Calculated properties

Task: estimate the evGW0@PBEsol result for LaInCu2O4 [P-3m1] (at the lattice parameters of LaYCu2O4).
Answer: calculated lowest direct bandgap 1.590 eV

Task: estimate the HSE06 result for RbCa2Cl5 [Immm] (strained +2.4% in shear between [010] and [100]).
Answer: calculated lowest direct bandgap 6.146 eV, strain energy Es 0.346 meV per atom and τ_shear 0.166 GPa

Q: What does HSE06 give for Na2LaBiS4 [P2/m]?
A: The calculated lowest direct bandgap is 2.878 eV.

Task: estimate the LDA result for 10H-silicon carbide [P3m1] (-1% [0001] uniaxial strain).
Answer: calculated lowest direct bandgap 3.079 eV
Experimentally, unstrained SiC (3C, F-43m) has a smallest direct gap of 5.8 eV (X5v-X1c critical point transition, assigned with band calculation, reflectivity).

Task: estimate the GW (G0W0 from r2SCAN) result for wurtzite beryllium telluride (-0.75% biaxial strain parallel to (11-20)).
Answer: calculated lowest direct bandgap 3.880 eV
Measurements on unstrained BeTe (F-43m) find a smallest direct gap of 4.1 eV (298 K).

Q: What does HSE06 give for Sr2IrH5 [I4mm]?
A: The calculated lowest direct bandgap is 1.252 eV.

Q: What does HSE12 give for Hg2Zn2S3Se [P3m1]?
A: The calculated lowest direct bandgap is 1.078 eV.

Q: What does HISS+SOC give for GaAl4Sb3As2 [R3m]?
A: The calculated lowest direct bandgap is 0.599 eV.

Q: What does SOGGA11 give for In3GaN4 [I-42m]?
A: The calculated lowest direct bandgap is 0.170 eV.

Task: estimate the HISS+SOC result for Ba4Li3AgSb4 [Imm2].
Answer: calculated lowest direct bandgap 1.324 eV

Task: estimate the mBEEF result for CsK4CuO2Se [P4/mmm] (-1.5% uniaxial strain along [001]).
Answer: calculated lowest direct bandgap 1.688 eV

Task: estimate the HSEsol result for CsIBr2 (cesium dibromoiodide) [R-3m].
Answer: calculated lowest direct bandgap 3.273 eV, hole eff. mass (directional harmonic avg.) 1.271 m_0, Hill shear modulus 5.36 GPa, Hill Young's modulus EH 13.75 GPa, elastic constant C11 19.09 GPa and elastic constant C12 8.02 GPa

Task: estimate the M06-2X result for GeSi7 [Pmm2] (+2% [001] uniaxial strain).
Answer: calculated lowest direct bandgap 3.346 eV

Q: What does HSE06 give for CsK5Bi2 [P3m1]?
A: The calculated lowest direct bandgap is 0.500 eV.

Q: What does HSE06 give for K2PbSe2O8 [R-3m] (-2.4% biaxial strain parallel to (11-20))?
A: The calculated lowest direct bandgap is 5.683 eV.

Q: What does DD-RSH-CAM give for Li2SnF6 (lithium hexafluorostannate) [P-31m]?
A: The calculated lowest direct bandgap is 12.39 eV.

Task: estimate the B3PW91 result for BP [R-3m].
Answer: calculated lowest direct bandgap 3.770 eV
In experiments on BP (F-43m), the smallest direct gap is 4.25 eV (film, photo- and electroreflectance).

Task: estimate the PBEsol result for ScAlN2 [P-4m2] ((110) in-plane biaxial strain of +2%, no out-of-plane cell relaxation).
Answer: calculated lowest direct bandgap 2.874 eV

Task: estimate the GW (G0W0 from r2SCAN) result for B7P2As3Sb2 [R3m].
Answer: calculated lowest direct bandgap 2.117 eV

Task: estimate the LDA result for Sc2SiGeSe6 [R3] (-1.5% biaxial strain parallel to (0001)).
Answer: calculated lowest direct bandgap 1.094 eV

Q: What does B1WC give for Ga3AlP3Sb [Amm2]?
A: The calculated lowest direct bandgap is 1.262 eV.

Task: estimate the HSE06 result for BaS (barium sulfide) [R3m] (at the lattice parameters of SrS).
Answer: calculated lowest direct bandgap 3.170 eV
In the lab, unstrained BaS (NaCl structure, Fm-3m) shows a smallest direct gap of 3.94 eV (2 K, at X).

Task: estimate the HSE06 result for CaMgK2I6 [Pm].
Answer: calculated lowest direct bandgap 3.837 eV

Q: What does TPSSh give for Ba4SbICl4 [Cm] (+1% uniaxial strain along [010])?
A: The calculated lowest direct bandgap is 2.365 eV.